DFT results

Within WC, Na2Li2SrP2 (sodium lithium strontium phosphide) (R-3m) is found to have an average volume per atom of 20.8 Å³ per atom.
Within r2SCAN, Ti2SiGeO8 (I-4m2) is found to have an average volume per atom of 10.1 Å³ per atom.
Within LDA, CaO2 (C2/c) is found to have an average volume per atom of 11.7 Å³ per atom.
Within PBEsol, Ba2CaSnSe2S2 (P2/m) is found to have an average volume per atom of 28.9 Å³ per atom.
Within HSE06+D3(BJ), HfZr2S2Se4 (P3m1) is found to have an average volume per atom of 22.9 Å³ per atom.
Hf2CoN (hafnium cobalt nitride) (Cmcm) (-0.8% uniaxial strain parallel to [010]) was studied in r2SCAN, where its average volume per atom equals 13.7 Å³ per atom.
ScKSe2 (scandium potassium selenide) (R3m) was studied in MACE-MPA-0 (machine-learned potential), where its average volume per atom equals 29.1 Å³ per atom.
Within PET-MAD-S 1.6+D3(BJ) (machine-learned potential), GaAl2N3 (gallium aluminum nitride) (Imm2) ((001) plane strained biaxially by -2%) is found to have an average volume per atom of 10.4 Å³ per atom.
barium yttrium oxide (Fd-3m) was studied in PET-OMat-S (machine-learned potential), where its average volume per atom equals 18.0 Å³ per atom.
Within HSE12s, La5Ag intermetallic (P4/mmm) is found to have an average volume per atom of 35.9 Å³ per atom.
Within r2SCAN, BaEu4Ca (P4/mmm) is found to have an average volume per atom of 47.1 Å³ per atom.
strontium metatantalate (P-31m) was studied in LDA, where its average volume per atom equals 13.7 Å³ per atom. In experiments on SrTa2O6 (Pnma), the volume is 13.12 Å³/atom (diffraction).
Within r2SCAN, Sc4Au3In (R-3m) (at 4.5 GPa) is found to have an average volume per atom of 19.3 Å³ per atom.
Rb3ScAl2Sb3H3 (R3) was studied in HSE06, where its average volume per atom equals 28.6 Å³ per atom.
Within r2SCAN+SOC, CuAuSn intermetallic (I4/mmm) (+3% uniaxial strain parallel to [110]) is found to have an average volume per atom of 18.2 Å³ per atom.
Ba2GeSe4 (Ama2) was studied in r2SCAN, where its average volume per atom equals 32.9 Å³ per atom. In experiments on Ba2GeSe4 (P21/m), the volume is 30.72 Å³/atom (diffraction).
Within HSE06, SnPbGeCSi8 (P1) is found to have an average volume per atom of 20.5 Å³ per atom.
Within r2SCAN, Ca2Rh intermetallic (Fm-3m) is found to have an average volume per atom of 27.2 Å³ per atom.
Within SCAN, LiMgAs (F-43m) is found to have an average volume per atom of 19.4 Å³ per atom.
NbZr2 intermetallic (P6/mmm) was studied in PBEsol, where its average volume per atom equals 20.3 Å³ per atom.
Within r2SCAN, SiO2 (P21/c) (-1.5% biaxial strain in the (100) plane) is found to have an average volume per atom of 14.3 Å³ per atom. In experiments on unstrained SiO2 (P3221), the volume is 12.54 Å³/atom (diffraction).
In2Ga2AsSb3 (Pmm2) (-2% biaxial strain in the (100) plane) was studied in SG4, where its average volume per atom equals 29.1 Å³ per atom.
Within HSE06, BaGeAs2O8 (C2/m) ((001) plane strained biaxially by +0.5%) is found to have an average volume per atom of 14.3 Å³ per atom.
CdZn4S5 (cadmium zinc sulfide) (R3m) was studied in PET-OMAD-S (machine-learned potential), where its average volume per atom equals 20.3 Å³ per atom.